HSE06 run on thallium vanadium sulfide (I-43m), cell and ions relaxed in r2SCAN+rVV10 finished: theoretical energy band gap = 2.73 eV [experiment: band gap 1.76 eV (cubic, photoconductivity)]
PBE0 run on C12A7 (I-4) finished: theoretical energy band gap = 3.97 eV [experiment: Ca12Al14O33 (C12A7 cage structure, I-43d): optical gap 5.0 eV (approximate value)]
r2SCANh run on Rb4Ge(P2Se6)2 (Pca21) finished: theoretical energy band gap = 2.43 eV [experiment: Rb4Ge(P2Se6)2 (orthorhombic): band gap 2.0 eV]
DD-RSH-CAM with spin-orbit coupling run on Rb3Nb2AsSe11 (Cc), cell and ions relaxed in r2SCAN+rVV10 finished: theoretical energy band gap = 2.29 eV
PBE0 run on Tl2TeBr6 (P4/mnc), cell and ions relaxed in r2SCAN+rVV10 finished: theoretical energy band gap = 3.28 eV [experiment: optical gap 2.06 eV (optical)]
HSE06 with spin-orbit coupling run on chalcopyrite ZnGeP2 (I-42d), on the r2SCAN structure finished: theoretical energy band gap = 1.87 eV [experiment: band gap 2.05 eV (experimental pseudodirect gap quoted from Landolt-Börnstein)]
HISS run on potassium silver indium selenide (K2AgIn3Se6) (C2/c), cell and ions relaxed in r2SCAN+rVV10 finished: theoretical energy band gap = 2.49 eV
optB86b-vdW run on M'-YTaO4 (P2/c) finished: theoretical energy band gap = 4.03 eV [experiment: band gap 5.1 eV (powder, absorption edge and luminescence excitation)]
HSEsol run on Ca2InNbO6 (P21/c) finished: theoretical energy band gap = 5.20 eV
HSE06 run on Li2In2GeS6 (Cc) finished: theoretical energy band gap = 3.19 eV [experiment: band gap 3.45 eV]
rVV10 run on CsCl-type cesium bromide (Pm-3m) finished: theoretical energy band gap = 4.21 eV [experiment: band gap 7.3 eV]
an optimally tuned hybrid with spin-orbit coupling run on Tl3AsSe3 (R3m), on the r2SCAN+rVV10 structure finished: theoretical energy band gap = 0.97 eV [experiment: band gap 1.3 eV]
PBE0 run on galenobismutite (PbBi2S4) (remark: it relaxed far from the starting structure) finished: theoretical energy band gap = 2.12 eV
QSGW run on 1T-platinum disulfide (P-3m1), cell and ions relaxed in r2SCAN+rVV10 finished: theoretical energy band gap = 1.21 eV [experiment: band gap 0.7 eV (powder, quoted from Hulliger)]
r2SCAN0 run on strontium bismuth niobate (Cmc21), with r2SCAN cell and atomic positions finished: theoretical energy band gap = 4.65 eV [experiment: band gap 3.43 eV (powder, UV-visible absorption edge)]
HISS run on zinc chromium selenide (ZnCr2Se4) (Fd-3m), with r2SCAN cell and atomic positions finished: theoretical energy band gap = 1.59 eV [experiment: optical gap 1.28 eV (spinel, optical measurement)]
mTASK run on NaCl-type potassium iodide, cell and ions relaxed in r2SCAN+rVV10 finished: theoretical energy band gap = 8.04 eV [experiment: band gap 6.3 eV (direct)]
HSE06 run on Ba2V4Te3O18 (C2/c), with r2SCAN cell and atomic positions finished: theoretical energy band gap = 4.19 eV
r2SCAN0 run on KSb5S8 (Pc) finished: theoretical energy band gap = 3.17 eV [experiment: optical gap 1.82 eV (crystalline)]
HSE06, corrected for spin-orbit coupling run on cesium gadolinium mercury selenide (CsGdHgSe3) (Cmcm) finished: theoretical energy band gap = 2.26 eV [experiment: band gap 2.53 eV (orthorhombic, single crystal, (001) face)]
PBEsol run on Li2B4O7 (I41cd) finished: theoretical energy band gap = 5.78 eV [experiment: optical gap 7.3 eV (absorption edge)]
HISS run on ytterbium hexaboride (Pm-3m), with r2SCAN cell and atomic positions finished: theoretical energy band gap = 0.00 eV [experiment: band gap 0.3 eV (approximate, between B 2p valence and Yb 5d conduction states)]
PBEsol run on bismuth tantalate (Pnna) finished: theoretical energy band gap = 3.03 eV [experiment: BiTaO4 (P-1): band gap 2.77 eV (powder, UV-visible diffuse reflectance)]
revTPSS run on Cs2ZnGe3Se8 (P212121) finished: theoretical energy band gap = 1.62 eV [experiment: band gap 2.31 eV (orthorhombic)]